Computed values

ordered Sn₀.₇₅Si₀.₂₅O₂ (No. 65) / AM05 / hole mass (harmonic mean over directions): 1.542 m_e
GaIn2NAs2 (I-4m2) / PET-MAD-S 1.6+D3(BJ) (machine-learned potential) / lowest optical phonon at the zone centre (negative if imaginary): 59.62 cm⁻¹
GeS₂ (No. 72) / r²SCAN+rVV10 / computed band gap: 2.15 eV [measured: GeS2 (amorphous): optical gap = 3.15 eV]
Ag3Zn3Ge2 (Pmm2), +2.4% biaxial strain in the (001) plane / GGA-PBEsol / density of states within about 0.2 eV of the Fermi level: 0.356 states/eV per atom
potassium tantalum niobium oxide K₃Ta₂NbO₉ (No. 164) / HSE06@PBE / computed band gap: 3.69 eV
tungsten phosphide WP₂ (No. 12) / GGA-PBEsol / shortest distance from W to its first shell of neighbours: 2.457 Å / longest distance from W to its first shell of neighbours: 3.151 Å
intermetallic ScTaPd₆ (No. 123), +3% uniaxial strain along [110], other dimensions held / GGA-PBEsol / mean distance to the nearest neighbour: 2.755 Å / shortest distance from Ta to its first shell of neighbours: 2.750 Å / longest distance from Ta to its first shell of neighbours: 2.855 Å
BiSbTe₃, isolated sheet, +1.5% biaxial strain in its plane / GGA-PBEsol / mean electron effective mass: 0.09 electron masses
nickel gold cadmium germanide Ni₂Au₂CdGe (No. 187) / GGA-PBE / density: 12.34 g/cm³ / mean distance to the nearest neighbour: 2.622 Å / lattice constant a: 4.406 Å / lattice constant c: 5.576 Å / mean distance from the Au site to its 14 nearest neighbours: 2.885 Å
Th2Sn (I4/mcm) / r²SCAN / volume: 31.3 Å³ per atom
gallium telluride GaTe, isolated sheet, +1.5% biaxial strain in its plane / PBE+D4 / energy relative to the unstrained cell: 2.761 meV/atom / mean in-plane stress, positive in tension: 1.060 N/m
TaVO5 (Pm) / PET-OMAD-S (machine-learned potential) / volume: 12.4 Å³ per atom [measured: TaVO5 (Pnma): volume = 16.19 Å³/atom (diffraction)]
Ag2CO3 (C2/m), on the lattice of Na2CO3 / GGA-PBEsol / hole mass (harmonic mean over directions): 1.729 m_e
Hf₂TiSiO₈ (No. 119) / r²SCAN / lattice constant a: 6.651 Å / lattice constant c: 6.172 Å / density: 6.824 g/cm³ / mean distance to the nearest neighbour: 1.778 Å
AlB₅N₆ (No. 187), at 1 GPa / PBE+D3(BJ) / computed smallest direct gap: 3.672 eV
hafnium titanium tin sulfide Hf₂TiSnS₈ (No. 8), -3% biaxial strain in the (100) plane / PBE+D3(BJ) / mean electron effective mass: 0.47 electron masses